| Crystal | Symmetry | Case | observed | Functional | Remark | Result |
|---|---|---|---|---|---|---|
| Na6BiAs | P4/mmm, #123 | - | - | r2SCAN meta-GGA | - | formation energy -0.49 eV per atom |
| Al8As7P | Pmm2, #25 | - | - | MS2 | doubtful | mean electron effective mass 0.31 electron masses |
| TaNbAsP | Pmm2, #25 | ε_[010] = +1.6%, uniaxial | - | r2SCAN meta-GGA | - | density of states within about 0.2 eV of the Fermi level 0.136 states/eV per atom |
| KCr2TiF11 | C2/m, #12 | - | - | PBE+U | - | largest spin moment on one atom 2.910 μB |
| Sb4S3Se3 | - | sheet | - | PBE+D3 | - | calculated band gap 1.00 eV |
| Ce3HfO8 | P4/mmm, #123 | 4.5 GPa | - | LAK | doubtful | hole mass (harmonic mean over directions) 1.500 m_e |
| Co2PSb | P-6m2, #187 | - | - | PET-OMat-S (machine-learned potential) | - | shear modulus (Hill average) 49.42 GPa; Young's modulus (Hill average) 133.8 GPa; elastic constant C11 209.7 GPa; elastic constant C12 125.7 GPa; elastic constant C13 120.9 GPa; elastic constant C33 217.1 GPa |
| HfZr3O8 | Pmm2, #25 | +0.8% (100) biaxial strain | - | DFT (PBEsol) | - | volume 11.1 Å³ per atom |
| La2FeAlO6 | P4/mmm, #123 | - | - | DFT (PBE) | - | lattice constant c 3.811 Å; density 6.790 g/cm³; mean distance to the nearest neighbour 2.058 Å |
| Ga3AlO6 | Cm, #8 | -3% (001) biaxial strain | Al0.5Ga1.5O3 (alloy, monoclinic beta, C2/m): band gap 5.15 eV (film, XPS energy loss onset) | HSE06@PBE | - | calculated band gap 4.70 eV |
| indium monosulfide (InS) | Fm-3m, #225 | - | InS (Pnnm): formation enthalpy -138 kJ/mol | r²SCAN+D3(BJ) | doubtful: it includes the strain energy of another functional's geometry | formation energy -0.60 eV per atom |
| fcc iridium | - | 12 GPa | Ir (Fm-3m) at ambient pressure: volume 14.15 Å³/atom (diffraction) | MEAM (force field) | - | volume 13.7 Å³ per atom |
| RhCoAl2 | Fm-3m, #225 | - | - | DFT (PBEsol) | - | calculated band gap 0.00 eV |
| Nb2CN | R-3m, #166 | - | - | DFT (PBEsol) | - | density of states within about 0.2 eV of the Fermi level 0.316 states/eV per atom; mean Fermi velocity 7.379 10⁵ m/s |
| PdNiGaAg | Cm, #8 | - | - | DFT-LDA | - | density of states within about 0.2 eV of the Fermi level 0.509 states/eV per atom; mean Fermi velocity 5.150 10⁵ m/s |
| Ni2MnTl | Fm-3m, #225 | - | - | r2SCAN meta-GGA | - | net magnetic moment 1.23 μB per atom |
| Zr4GeAlC2 | P-6m2, #187 | - | - | SevenNet-0 (machine-learned potential) | - | lowest optical phonon at the zone centre (negative if imaginary) 52.17 cm⁻¹ |
| ZrSnTe4 | - | sheet | - | DFT (PBEsol) | - | density of states within about 0.2 eV of the Fermi level 0.343 states/eV per atom |
| lithium indium telluride (LiInTe2) | P3m1, #156 | +1.5% (0001) biaxial strain | unstrained LiInTe2 (chalcopyrite, I-42d): band gap 1.46 eV | B3LYP | - | calculated band gap 0.92 eV |
| TaNbO4 | Cmmm | - | - | CHGNet 0.3.0 (machine-learned potential) | - | lowest optical phonon at the zone centre (negative if imaginary) 43.25 cm⁻¹ |
| thallium lead iodide (TlPbI3) | Pm-3m, #221 | - | - | revPBE | - | lowest optical phonon at the zone centre (negative if imaginary) -35.06 cm⁻¹ |
| Pb5SnSe6 | P2/m | - | - | PET-OMat-S (machine-learned potential) | - | volume 29.7 Å³ per atom |
| Pt2GeSi | P2_1, #4 | - | - | DFT (PBEsol) | - | density of states within about 0.2 eV of the Fermi level 0.301 states/eV per atom |
| rhodium germanide (RhGe) | F-43m, #216 | - | RhGe (Pnma): formation enthalpy -110 kJ/mol (by direct synthesis calorimetry) | PET-OMat-S (machine-learned potential) | - | formation energy -0.01 eV per atom |
| Li2HOCl | Pnma, #62 | +1.2% (001) biaxial strain | - | HSE06@PBE | - | calculated band gap 6.93 eV |
| Hf2Mo3C5 | R-3m, #166 | +1% (0001) biaxial strain | - | DFT (PBEsol) | - | volume 11.0 Å³ per atom |
| tin monoxide (SnO) | Pmn2_1, #31 | 2 GPa | SnO (P4/nmm) at ambient pressure: volume 17.46 Å³/atom (diffraction) | rVV10 | - | volume 18.1 Å³ per atom |
| InAlO3 | P6_3/mmc, #194 | +1% (10-10) biaxial strain | - | DFT-LDA | doubtful | hole mass (harmonic mean over directions) 1.467 m_e |
| CoCu5Sn6 | P-3m1, #164 | ε_[1-100] = -1%, uniaxial | - | DFT (PBEsol) | - | volume 17.9 Å³ per atom |
| rhombohedral barium titanate | - | - | BaTiO3 (tetragonal, P4mm): smallest direct gap 3.13 eV (single crystal, 298 K, from k^2 extrapolation, optical absorption edge) | HSEsol | - | calculated smallest direct gap 4.490 eV |
| delta′-dititanium nitride | - | -1.5% (100) biaxial strain | unstrained Ti2N (P42/mnm): density 4.91 g/cm³ (X-ray density); unstrained Ti2N (δ', I41/amd): a = 4.14, c = 8.805 Å (298 K, nominal composition, outside single-phase range) | DFT (PBEsol) | - | lattice constant c 8.649 Å; density 5.016 g/cm³; mean distance to the nearest neighbour 2.019 Å; shortest distance from N to its first shell of neighbours 2.018 Å; longest distance from N to its first shell of neighbours 2.079 Å; strain normal to the (100) plane 0.877 % |
| Hg4SSe3 | P3m1, #156 | - | - | DFT (PBEsol) | - | elastic constant C44 11.99 GPa; Poisson's ratio (Hill average) 0.377; longitudinal speed of sound in a polycrystal 3.004 km/s; transverse speed of sound in a polycrystal 1.336 km/s; elastic Debye temperature 147.9 K |